- AuBr (gold(I) bromide) [P4₂/ncm], -1% uniaxial strain parallel to [100]: PET-OMat-S+D3(BJ) (machine-learned potential) average volume per atom 27.1 Å³ per atom [expt.: unstrained AuBr (P42/ncm): volume 28.02 Å³/atom (diffraction)]